Task: estimate the HSE06+D3 result for ordered InSe1.25S0.75 (Cm) (Cm-ordered, unlike-pair fraction 44%).
Answer: computed smallest direct gap 1.021 eV

Task: estimate the B1WC result for Ga6Te2Se3S (P3m1).
Answer: computed smallest direct gap 1.225 eV

When unstrained TeO2 (Pbca) is measured, the optical gap is 3.7 eV (optical absorption).
Task: estimate the r2SCAN+D3(BJ) result for tellurite (TeO2) (biaxially strained by -4.5% in the (001) plane, cell otherwise fixed).
Answer: computed smallest direct gap 2.349 eV

Task: estimate the ωB97X result for Ba2Sr2TiGeS8 (Pm) (on the lattice of Ba2Sr2PbGeS8).
Answer: computed smallest direct gap 8.018 eV

Q: What does HSE give for titanite-type CaSi2O5?
A: The computed smallest direct gap is 7.171 eV.

Task: estimate the B1WC result for Sb4N6O (Pnnm).
Answer: computed smallest direct gap 2.400 eV

Task: estimate the r²SCAN result for Pb2Mg5S4Se3 (R3m).
Answer: computed smallest direct gap 1.355 eV

Q: What does BLYP give for Al8P7As (Fmm2)?
A: The computed smallest direct gap is 1.796 eV.